Simulation summary

AM05 run on hcp magnesium, under uniaxial strain of -2.4% in the [11-20] direction finished: cell volume per atom = 22.4 Å3/atom; vs expt.: unstrained Mg (P63/mmc): volume = 23.79 Å³/atom (diffraction)
hybrid DFT (HSE06) run on VGeP (I4mm) finished: E_form = -0.38 eV atom⁻¹
DFT-LDA run on InGa4As4Sb (Imm2) finished: cell volume per atom = 24.6 Å3/atom
bond-order (force field) run on wurtzite CdSe (P63mc), -2.25% uniaxial strain along [11-20], other dimensions held finished: E_strain = 3.937 meV atom⁻¹, uniaxial normal stress (compression negative) = -2.168 GPa